First-principles data

the trigonal U2PN2 (10-11) surface (#164) (11.6 Å slab) was studied in DFT (LDA), where its magnetic moment equals 0.3 μB/atom. Within DFT-PBEsol, the (110) surface of FeIr2Rh (Pmm2) (8.7 Å film) (remark: not the ground state) is found to have a magnetic moment of 0.6 μB/atom. the rhombohedral WCo (11-20) surface (#166) (8.0 Å slab) was studied in MS0, where its magnetic moment equals 0.7 μB/atom. Within DFT (LDA), orthorhombic Co3Ni5 (#65) is found to have a magnetic moment of 1.0 μB/atom. the monoclinic In2V2O7 (110) surface (#12) (15.4 Å slab) was studied in EV93, where its magnetic moment equals 0.1 μB/atom. Within DFT-PBEsol, the (101) surface of Fe2Co4CGe2 (I4/mmm) (8.3 Å film) is found to have a magnetic moment of 0.5 μB/atom. In the lab, UAsS (P4/nmm) shows a saturation moment per atom of 0.39 μB (4.2 K, spontaneous moment from easy-axis magnetisation). tetragonal UAsS (#129) was studied in HISS, where its magnetic moment equals 0.9 μB/atom. Within DFT-r2SCAN, a (110)-oriented film of FeIr4Zn (~8 Å thick, outermost Fe replaced by Mn) is found to have a magnetic moment of 0.5 μB/atom. When FeB (Pnma) is measured, the saturation moment per atom is 0.56 μB (FeB type, bulk magnetic measurements). Within DFT-r2SCAN, orthorhombic iron monoboride (FeB) (#62) is found to have a magnetic moment of 0.9 μB/atom. Within HISS, the (100) surface of Fe3Al (I4/mmm) (4.0 Å film) (remark: doubtful: the run may have ended in a false, metastable or unconverged electronic or spin state) is found to have a magnetic moment of 2.1 μB/atom. Within optB86b-vdW, the (11-20) surface of wurtzite MnTe (P63mc) (4.4 Å film) (remark: not the ground state) is found to have a magnetic moment of 2.5 μB/atom. Within DFT-HSE06, the monoclinic HfVO4 (010) surface (#14) (7.7 Å slab) is found to have a magnetic moment of 0.2 μB/atom.